KVTeO5 (P21/c): calculated and measured properties

### Volume
| source | value | notes |
|---|---|---|
| r²SCAN+rVV10 | 14.84 Å³/atom | calculated |
| r2SCAN | 15.39 Å³/atom | calculated |
| experiment | 15.41 Å³/atom | 293 K, diffraction |